Task: estimate the PBEsol result for a nanosheet of CdGeSe₃.
Answer: a-axis length 3.711 angstrom, average nearest-neighbor distance ⟨d_NN⟩ 2.618 angstrom and thickness between the outermost atoms 6.533 angstrom

Q: What does PBEsol give for InGa₄AlN₆ in Cm ((010) biaxial strain, ε = -2%)?
A: The a-axis length is 11.66 angstrom, the lattice parameter b is 3.269 angstrom, the c lattice constant is 7.534 angstrom, the density ρ is 6.050 g/cm^3, the average nearest-neighbor distance ⟨d_NN⟩ is 1.924 angstrom and the shortest Ga–X distance (X in the first shell) is 1.902 angstrom.

Q: What does r2SCAN give for Mo5B2Si in I4/mcm (-1.2% biaxial strain in the (001) plane)?
A: The a-axis length is 5.949 angstrom, the c lattice constant is 11.22 angstrom, the density ρ is 8.852 g/cm^3, the average nearest-neighbor distance ⟨d_NN⟩ is 2.270 angstrom, the shortest B–X distance (X in the first shell) is 1.986 angstrom and the maximum first-shell bond length around boron is 2.392 angstrom.
As measured, unstrained Mo5B2Si (T2, tetragonal D8, I4/mcm) has a density of 8.8 g/cm³. As measured, unstrained Mo5B2Si (I4/mcm) has a = 6.01, c = 11.049 Å (diffraction).

Q: What does PBE give for alpha-NaS in P-62m?
A: The a-axis length is 7.681 angstrom, the c lattice constant is 5.390 angstrom, the density ρ is 1.992 g/cm^3 and the average nearest-neighbor distance ⟨d_NN⟩ is 2.525 angstrom.
When it is measured, a = 7.629, c = 5.394 Å (X-ray rotation and powder photographs) and the density is 2.01 g/cm³ (α, Na2O2 type).

Task: estimate the PBE result for Co₄HfZrSi₄ in C2/m.
Answer: a-axis length 10.34 angstrom, lattice parameter b 3.735 angstrom, c lattice constant 7.469 angstrom, density ρ 7.632 g/cm^3, average nearest-neighbor distance ⟨d_NN⟩ 2.367 angstrom and conventional unit-cell parameter β 111.2 °

Q: What does PBE give for Mo₂Mn₄Fe₁₁C₅ in C2/m?
A: The a-axis length is 10.55 angstrom, the lattice parameter b is 7.537 angstrom, the c lattice constant is 6.441 angstrom and the conventional unit-cell parameter β is 119.9 °.

Task: estimate the PBE+D3(BJ) result for W₄S₅Se₃ in Cm.
Answer: a-axis length 25.41 angstrom, lattice parameter b 3.199 angstrom, c lattice constant 5.539 angstrom, density ρ 8.557 g/cm^3, average nearest-neighbor distance ⟨d_NN⟩ 2.439 angstrom and conventional unit-cell parameter β 102.6 °

Q: What does PBEsol give for TiMoRh₃Co₃ in P4mm ((001) biaxial strain, ε = +0.8%)?
A: The a-axis length is 3.716 angstrom, the c lattice constant is 7.274 angstrom, the density ρ is 10.40 g/cm^3, the average nearest-neighbor distance ⟨d_NN⟩ is 2.538 angstrom, the shortest Mo–X distance (X in the first shell) is 2.471 angstrom and the maximum first-shell bond length around molybdenum is 2.628 angstrom.

Task: estimate the PBE result for HfZrAs2P2 in Pm (+1.2% uniaxial strain along [100]).
Answer: a-axis length 6.757 angstrom, lattice parameter b 3.599 angstrom, c lattice constant 8.899 angstrom, density ρ 7.390 g/cm^3, average nearest-neighbor distance ⟨d_NN⟩ 2.653 angstrom and shortest As–X distance (X in the first shell) 2.562 angstrom

Task: estimate the PBE result for Sc₂AlN₃ in P3̄m1.
Answer: a-axis length 3.105 angstrom, c lattice constant 7.553 angstrom, density ρ 4.183 g/cm^3, average nearest-neighbor distance ⟨d_NN⟩ 2.174 angstrom, shortest Al–X distance (X in the first shell) 2.121 angstrom and maximum first-shell bond length around aluminum 2.121 angstrom

Task: estimate the PBEsol result for wurtzite InSb in P63mc (-1.5% biaxial strain in the (0001) plane).
Answer: a-axis length 4.531 angstrom, c lattice constant 7.630 angstrom, density ρ 5.793 g/cm^3, average nearest-neighbor distance ⟨d_NN⟩ 2.797 angstrom, shortest In–X distance (X in the first shell) 2.797 angstrom and maximum first-shell bond length around indium 2.824 angstrom
In the lab, InSb (P63mc) shows a = 4.571, c = 7.522 Å (nanostructure, X-ray diffraction). In the lab, unstrained InSb (F-43m) shows a density of 5.775 g/cm³ (298 K).

Q: What does PBEsol give for Fe2PtNi in P4mm (+2% uniaxial strain along [001])?
A: The a-axis length is 2.593 angstrom, the c lattice constant is 21.88 angstrom, the density ρ is 12.37 g/cm^3, the average nearest-neighbor distance ⟨d_NN⟩ is 2.533 angstrom, the shortest Fe–X distance (X in the first shell) is 2.500 angstrom and the maximum first-shell bond length around iron is 2.673 angstrom.

Task: estimate the PBE+U result for KBe3NiF9 in P-6c2.
Answer: a-axis length 6.645 angstrom and c lattice constant 9.709 angstrom

Q: What does PBEsol give for Ca₄BiAs in I4mm (external pressure of 1 GPa)?
A: The a-axis length is 4.603 angstrom, the c lattice constant is 16.21 angstrom, the density ρ is 4.297 g/cm^3, the average nearest-neighbor distance ⟨d_NN⟩ is 3.051 angstrom, the shortest Ca–X distance (X in the first shell) is 2.989 angstrom and the maximum first-shell bond length around calcium is 3.833 angstrom.

Q: What does PBEsol give for SiSn in Imm2?
A: The a-axis length is 4.219 angstrom, the lattice parameter b is 4.248 angstrom, the c lattice constant is 29.96 angstrom, the density ρ is 4.538 g/cm^3, the average nearest-neighbor distance ⟨d_NN⟩ is 2.561 angstrom and the shortest Si–X distance (X in the first shell) is 2.442 angstrom.

Task: estimate the PBE+D3(BJ) result for TaWMo₂Se₈ in P3m1 ((0001) biaxial strain, ε = +2%).
Answer: a-axis length 3.383 angstrom, c lattice constant 25.21 angstrom, density ρ 7.897 g/cm^3, average nearest-neighbor distance ⟨d_NN⟩ 2.561 angstrom, shortest Mo–X distance (X in the first shell) 2.549 angstrom and maximum first-shell bond length around molybdenum 2.550 angstrom